Computed values

* hexagonal Ni3Sn: r2SCAN meta-GGA volume per atom 12.5 Å3/atom [experiment: volume = 12.89 Å³/atom (diffraction)]